DFT results

Formula; Symmetry; Method; Result; experimental value
cuprostibite (Cu2Sb); -; r2SCAN-L; "lattice constant a 4.020 Å; lattice constant c 6.116 Å"; a = 3.99, c = 6.09 Å (Cu2Sb type)
mixed-valence perovskite CsAuBr3; -; SCAN; "lattice constant a 7.770 Å; lattice constant c 11.412 Å"; a = 7.759, c = 11.308 Å (tetragonal distorted perovskite, powder X-ray diffraction)
alpha-BeBr2; -; rev-vdW-DF2; "lattice constant a 5.494 Å; lattice constant b 10.382 Å; lattice constant c 5.541 Å"; a = 5.569, b = 10.405, c = 5.543 Å (diffraction, on the paper's own axes)
SnNb2O6; No. 15; r2SCAN+D4; "lattice constant a 17.112 Å; lattice constant b 4.880 Å; lattice constant c 5.567 Å; cell angle β 91.24 degrees"; SnNb2O6 (C2/c): a = 17.12 Å (film, 20 nm, X-ray diffraction, on the paper's own axes)
cubic LaH2; -; HSE06+D3; lattice constant a 5.566 Å; a = 5.669 Å (X-ray powder camera)
B6P; R-3m; DFT-PBEsol; "lattice constant a 5.969 Å; lattice constant c 11.788 Å"; a = 5.992, c = 11.861 Å (rhombohedral, ceramic, hexagonal setting, powder X-ray diffraction)
Ca2CuO3; No. 71; AM05; "lattice constant a 3.243 Å; lattice constant b 3.784 Å; lattice constant c 12.023 Å"; a = 3.259, b = 3.779, c = 12.239 Å (diffraction, on the paper's own axes)
vacancy-ordered double perovskite Cs2TeI6; -; r2SCAN-L; lattice constant a 11.855 Å; a = 11.7 Å (K2PtCl6 type, X-ray powder diffraction)